Calculated properties

formula & space group & case & functional & remark & result & lab value \\
\hline
Hf2Si & I4/mcm & - & hybrid DFT (HSE06) & - & volume 18.4 Å³ per atom & - \\
Mn₆NiBi₂ & P-62m & - & HISS & doubtful & spin polarisation near the Fermi level 22.95 % & - \\
NiAu₅ & C2/m & - & EAM (force field) & doubtful: it relaxed to a cell whose proportions differ from the given one's by over 8% & bulk modulus 165 GPa & - \\
PbCd₂SSe₂ & Cm & - & hybrid DFT (HSE06) & - & density 5.572 g/cm³; mean distance to the nearest neighbour 2.639 Å; lattice constant a 14.74 Å; lattice constant b 4.318 Å; lattice constant c 6.261 Å; β of the conventional cell 111.6 ° & - \\
Be₂Sn₂P₃Bi & C2 & - & PET-OMAD-S (machine-learned potential) & without LO-TO splitting & highest zone-center phonon 583 cm⁻¹ & - \\
InAl₂P₃ & C2/m & - & TM & - & calculated band gap 0.59 eV & - \\
Ag₂InSbSe₄ & Ama2 & - & B1WC & doubtful: it includes the strain energy of another functional's geometry & energy relative to the I-4 order -7.628 meV/atom & - \\
La₂CoCrO₆ & R-3 & - & SevenNet-l3i5 (machine-learned potential) & - & volume 12.2 Å³ per atom & - \\
C16H8N2 & P-1 & - & r2SCAN+D3(BJ) & without LO-TO splitting & highest zone-center phonon 3206 cm⁻¹ & - \\
BaZnAsF & P4/nmm & - & evGW0@PBEsol & - & calculated smallest direct gap 1.023 eV & - \\
C₅H₆N₂O₄ & P-1 & at 1.5 GPa & r2SCAN+D3(BJ)-ATM & doubtful & electron effective mass 2.67 electron masses & - \\
SrRu₂Ga₅ & Immm & +4.5% shear strain between [010] and [100] & r2SCAN+rVV10 & - & density of states within about 0.2 eV of the Fermi level 0.507 states/eV per atom & - \\
Sr₃Pt & P6₃22 & - & TM & doubtful: it includes the strain energy of another functional's geometry & formation energy -0.37 eV per atom & - \\
HfTa₂C & Cmmm & +3% uniaxial strain along [100] & SG4 & - & calculated band gap 0.00 eV & - \\
rutile SnO2 & P42/mnm & +3% biaxial strain in the (100) plane & B3LYP & - & calculated band gap 2.81 eV & unstrained SnO2 (P42/mnm): band gap 3.6 eV (300 K, optical) \\
YTa₄Mn₅ & P4/mmm & - & PET-OMat-S (machine-learned potential) & - & formation energy -0.13 eV per atom & - \\
VPb2 & P6222 & - & DFT (r2SCAN) & not the ground state & magnetic moment 1.08 μB per atom & - \\
Ru4IrCo & P3m1 & - & DFT-PBEsol & - & magnetic moment 0.20 μB per atom & - \\
ordered Tl₂S₂.₅Te₀.₅ & I4/m & - & DFT-PBEsol & - & formation energy -0.18 eV per atom & - \\
NiAs-type MgTe & - & +1.5% biaxial strain in the (0001) plane & DFT (LDA) & - & electron effective mass 0.26 electron masses & - \\
Sc₅Cu₄Al & P4/mmm & - & DFT (r2SCAN) & - & lattice constant a 3.241 Å; lattice constant c 16.62 Å; density 4.812 g/cm³; mean distance to the nearest neighbour 2.807 Å & - \\
V₄W₅ & I4/mmm & - & PET-OMat-S (machine-learned potential) & without LO-TO splitting & highest zone-center phonon 301 cm⁻¹ & - \\
Ba₂SrCaS₄ & Cmmm & - & DFT-PBEsol & - & volume 28.5 Å³ per atom & - \\
ZnF₂ & I4/mmm & on the lattice of FeF2 & DFT-PBEsol & - & mean distance to the nearest neighbour 2.175 Å; mean distance from the Zn site to its 8 nearest neighbours 2.175 Å & - \\